Simulation summary

When L12 Al3Y (Pm-3m) is calculated with DFT-HSE06 (remark: without LO-TO splitting), the top zone-centre optical mode is 299 cm⁻¹.

When monoclinic CaLaAgTe3 (P21/m, monoclinic) is calculated with DFT-r2SCAN (remark: without LO-TO splitting), the top zone-centre optical mode is 187 cm⁻¹.

When tetragonal HfNb2O4 (I41/amd, tetragonal) is calculated with DFT-PBEsol (remark: without LO-TO splitting), the top zone-centre optical mode is 671 cm⁻¹.

When YGa3N4 (R3m) is calculated with DFT-PBEsol (remark: without LO-TO splitting), the top zone-centre optical mode is 719 cm⁻¹.

As measured, WSe2 (P63/mmc) has a highest zone-centre phonon of 310 cm⁻¹ (resonant Raman scattering). When 2H-tungsten diselenide (P63/mmc, hexagonal) is calculated with r²SCAN+D3(BJ) (remark: without LO-TO splitting), the top zone-centre optical mode is 311 cm⁻¹.

When Cd3Hg2S4Te (Imm2) (+1.5% biaxial strain in the (100) plane) is calculated with DFT-r2SCAN (remark: without LO-TO splitting), the top zone-centre optical mode is 265 cm⁻¹.

When tetragonal Pd2AuZn3 (P4/mmm, tetragonal) (under biaxial strain of +1.5% in the (001) plane, other dimensions fixed) is calculated with DFT-HSE06 (remark: without LO-TO splitting), the top zone-centre optical mode is 183 cm⁻¹.

We ran PET-OMat-S (machine-learned potential) on SrZn2SnSi (I4mm) (remark: without LO-TO splitting) and found that its top zone-centre optical mode is 285 cm⁻¹.